crystal; space group; case; functional; remark; result; observed
9R-zinc sulfide; -; -; evGW@r2SCAN; -; calculated smallest direct gap 4.090 eV; ZnS (cubic, F-43m): band gap = 3.67 eV (298 K)
Ti6O; #162; -; HISS; -; calculated band gap 0.00 eV; -
WPt; #51; -; PET-OMAD-S (machine-learned potential); without LO-TO splitting; highest zone-center phonon 177 cm⁻¹; -
VMoC2; #160; -; PBEsol; -; formation energy -0.35 eV per atom; -
Ga2Al2P3N; R3m; -; PBEsol; without LO-TO splitting; highest zone-center phonon 580 cm⁻¹; -
GaSc3SeTe5; Pm; -; SCAN+rVV10; -; density of states within about 0.2 eV of the Fermi level 0.093 states/eV per atom; -
CaAl2C2; #164; -; PBEsol on HSE06 bands + spin-orbit coupling; -; "electron mobility at 300 K (mean over directions) 203.4 cm²/(V s); electron mobility at 300 K (in the basal plane) 269.9 cm²/(V s); electron mobility at 300 K (along c) 70.39 cm²/(V s); hole mobility at 300 K (mean over directions) 77.82 cm²/(V s); hole mobility at 300 K (in the basal plane) 91.01 cm²/(V s); hole mobility at 300 K (along c) 51.45 cm²/(V s)"; -
CuGeP2; #122; -; r2SCAN; -; "lattice constant a 5.324 Å; lattice constant c 10.49 Å; density 4.427 g/cm³; mean distance to the nearest neighbour 2.272 Å"; -
PbH2CdO2Cl2; P3m1; -; HSE06; without LO-TO splitting; highest zone-center phonon 3787 cm⁻¹; -
CaThIBr5; #1; -; r2SCAN+D3(BJ); doubtful; electron effective mass 2.09 electron masses; -
Zn4SeS2Te; I-4; -; r2SCAN; -; calculated smallest direct gap 2.012 eV; -
L12 Pt3Ag; -; -; PBEsol; -; density of states within about 0.2 eV of the Fermi level 0.876 states/eV per atom; -
ZrNb2N3; P-6m2; -; BLYP; -; formation energy -1.22 eV per atom; -
K2AgSb; Cmcm; -2.25% uniaxial strain along [100]; r2SCAN+SOC; -; "energy relative to the unstrained cell 2.135 meV/atom; uniaxial stress, positive in tension -0.904 GPa"; -
Sc2RuIn; #123; at a pressure of 6 GPa; r2SCAN; -; "lattice constant a 3.260 Å; lattice constant c 6.901 Å; density 6.925 g/cm³; mean distance to the nearest neighbour 2.813 Å; shortest distance from Ru to its first shell of neighbours 2.741 Å; longest distance from Ru to its first shell of neighbours 2.741 Å"; Sc2RuIn (P4/mmm) at ambient pressure: a = 3.303, c = 7.052 Å (293 K, diffraction)
LaNbO4; I41/a; +3% uniaxial strain along [001]; PBEsol; without LO-TO splitting; highest zone-center phonon 795 cm⁻¹; LaNbO4 (C2/c): highest zone-centre phonon = 803 cm⁻¹ (at room temperature, by Raman spectroscopy, on a polycrystal)